r2SCAN gives cubic BaFeO<sub>3</sub> (remark: doubtful) a spin polarization near the Fermi level of 35.01 %.
PBEsol predicts that 2H-ScCuO<sub>2</sub> (No. 194) (uniaxially strained by -3% along [1-100], zero transverse strain) (remark: without LO-TO splitting) has a highest optical phonon frequency at Γ of 761 cm⁻¹.
rev-vdW-DF2 predicts that PdPtGe2 (Pmn21) has a density of electronic states g(E) within roughly 0.4 eV on either side of the Fermi level of 0.292 states/eV per atom.
r2SCAN predicts that Zn5Ag (P4/mmm) (remark: doubtful: two programs disagree under PBEsol) has a lowest optical phonon frequency at Γ (imaginary shown as negative) of 51.22 cm⁻¹.
PET-MAD-S 1.6 (machine-learned potential) predicts that sulvanite-type Cu<sub>3</sub>NbTe<sub>4</sub> has a mean atomic volume of 26.5 Å3/atom.
LDA predicts that hexagonal Mo2 Pt1 S8 W1 (No. 187) has a density of electronic states g(E) within roughly 0.4 eV on either side of the Fermi level of 0.249 states/eV per atom.
HSE06 gives rhombohedral Mo3 N2 (No. 166) a density of electronic states g(E) within roughly 0.2 eV on either side of the Fermi level of 0.406 states/eV per atom.
HSE06 gives monoclinic ordered Ga<sub>0.5</sub>Sc<sub>0.5</sub>N (No. 12) an E<sub>f</sub> of -1.03 eV per atom.
rVV10 predicts that monoclinic F1 Sc1 Se1 (No. 12) has a bulk modulus of 71 GPa.
PBEsol gives hexagonal In1 Pt5 (No. 189) a density of electronic states g(E) within roughly 0.2 eV on either side of the Fermi level of 1.085 states/eV per atom.
r2SCAN+D3(BJ) gives CdI2-type hafnium(IV) selenide a lattice parameter along the a axis of 3.751 Å, a c-axis length of 6.207 Å, a theoretical density of 7.386 g/cc, an average nearest-neighbor distance of 2.667 Å and a mean Hf–neighbor distance (6 nearest neighbors) of 2.667 Å. In the lab, it shows a = 3.748, c = 6.159 Å (octahedral coordination) and a density of 7.46 g/cm³.
GFN1-xTB (tight binding) gives tetragonal ordered AlP<sub>0.4</sub>As<sub>0.6</sub> (No. 119) an elastic stiffness coefficient c<sub>44</sub> of 42.01 GPa, a VRH Poisson's ratio of 0.300, a Vickers hardness (empirical model) of 4.790 GPa, an aggregate compressional wave velocity V<sub>P</sub> of 5.840 km/s, a transverse sound velocity v<sub>t</sub> of the polycrystalline aggregate of 3.123 km/s and a Debye characteristic temperature from elastic data of 373.3 K.
LDA gives cubic elemental iron (No. 225) (under 2.5 GPa) (remark: doubtful) a theoretical band gap of 0.00 eV. As measured, Fe (phase not stated) at ambient pressure has a band gap of 0 eV (a metal, no gap).
EAM (force field) predicts that cubic Ag1 Mg2 Ni1 (No. 225) (remark: without LO-TO splitting) has a highest optical phonon frequency at Γ of 263 cm⁻¹.
HSE06 predicts that rhombohedral ordered Cd<sub>0.2</sub>Zn<sub>0.8</sub>Se (No. 160) (in the CdZn<sub>4</sub>S<sub>5</sub> lattice) has a theoretical band gap of 2.41 eV. In experiments on Cd0.2Zn0.8Se (alloy, zincblende, F-43m), the band gap is 2.37 eV (film, 300 K, spectroscopic ellipsometry).
PBEsol gives tetragonal Ca1 Hf1 Sb1 (No. 129) a lowest optical phonon frequency at Γ (imaginary shown as negative) of 90.52 cm⁻¹, a ρ<sub>ab</sub> (phonon-limited, 300 K) of 16.61 μΩ-cm, a c-axis electron-phonon resistivity at room temperature of 189.7 μΩ-cm, an electron-phonon coupling constant λ of 0.176 and an electron mean free path λ (300 K) of 16.33 nm.